DFT results

Q: What does GGA-PBEsol give for Li2NiBr5 (Cm) (+1.6% biaxial strain in the (010) plane, other dimensions held) (remark: doubtful: the gap is so narrow that the bands may be inverted)?
A: The electron effective mass m* is 0.54 m_0.

Measurements on unstrained Fe2O3 (R-3c) find a volume of 10.06 Å³/atom (diffraction).
Q: What does r²SCAN give for Rh2O3(II)-type diiron trioxide (biaxially strained by -0.75% in the (100) plane)?
A: The mean atomic volume is 10 Å³ per atom.

Task: estimate the MACE-MPA-0 (machine-learned potential) result for NiCu9 (Cm) (remark: without LO-TO splitting).
Answer: highest Γ-point phonon frequency 243 cm⁻¹

Q: What does PET-MAD-S 1.6 (machine-learned potential) give for Nb2PdS4 (C2/m)?
A: The formation energy is -1.1 eV atom⁻¹.

Task: estimate the GGA-PBEsol result for Cd7Sn2 (P-31m).
Answer: mean atomic volume 23 Å³ per atom

Q: What does r2SCAN-L give for HfPt2Se5Te (P3m1) (on the lattice of VPt2Se5Te)?
A: The DOS near EF (about ±0.2 eV) is 0.132 states/eV per atom.

Task: estimate the GGA-PBEsol result for ScGaInBN4 (Pm).
Answer: electron effective mass m* 0.23 m_0

Task: estimate the r2SCAN+D3(BJ) result for Hf3SSeTe4 (P3m1).
Answer: mean atomic volume 28 Å³ per atom

Q: What does MS0 give for MoSi2 (moly disilicide) (Pnma)?
A: The calculated band gap Eg is 0.0 eV.

Task: estimate the r2SCAN+rVV10 result for tetragonal rutile tin(IV) oxide (biaxially strained by +3% in the (100) plane).
Answer: hole conductivity effective mass (directional harmonic mean) 1.671 m_0, E_strain 18.67 meV atom⁻¹ and average in-plane stress (tensile positive) 8.206 GPa

Q: What does HSE give for FrCsMnF5 (Pmmm)?
A: The vt (polycrystal) is 1.554 km s⁻¹ and the Debye temperature ΘD from the average sound velocity is 181.1 K.

Task: estimate the r2SCAN+D3(BJ) result for V2S5 (vanadium(V) sulfide) (P21/m) (+1% [010] uniaxial strain).
Answer: DOS near EF (about ±0.4 eV) 0.186 states/eV per atom

Task: estimate the r²SCAN result for Sc4CdCu2Zn (R-3m) (biaxially strained by -1.5% in the (0001) plane).
Answer: mean atomic volume 18 Å³ per atom

Task: estimate the WC result for MnRu4Pb3 (I4/mmm).
Answer: net spin moment 0.0 Bohr magnetons per atom

Q: What does GGA-PBEsol give for Hg3ZnSe4 (Amm2)?
A: The volumetric mass density is 7.484 g/cm³, the mean nearest-neighbor separation is 2.557 Å, the unit-cell parameter a is 4.243 Å, the lattice parameter b is 8.521 Å, the lattice parameter c is 12.07 Å and the mean distance between the selenium site and the 4 closest atoms is 2.610 Å.

Q: What does PBEsol+DMFT give for TiZr3S4Se4 (P3m1) (in the unit cell of TiW3S4Se4)?
A: The largest long-lived d-shell local moment in the paramagnetic state is 0.000 Bohr magnetons, the maximum instantaneous local moment of a d shell is 1.492 Bohr magnetons and the quasiparticle mass enhancement is 1.008.